{"compound": "Ruddlesden-Popper ZrBa2O4", "method": "PET-OMAD-S (machine-learned potential)", "V/N [A^3/atom]": 16.6, "measured": "volume 17.16 Å³/atom (diffraction)"}
{"compound": "AlLuCO", "space_group": "P6_3mc, #186", "method": "r2SCAN", "V/N [A^3/atom]": 12.7}
{"compound": "FeLaBa2O6", "space_group": "Fm-3m, #225", "method": "r2SCAN", "remark": "not the ground state", "V/N [A^3/atom]": 14.8}
{"compound": "Te2Se", "space_group": "P6_3mc, #186", "system": "+3% uniaxial deformation along [1-100]", "method": "r2SCAN+D3(BJ)", "V/N [A^3/atom]": 30.7}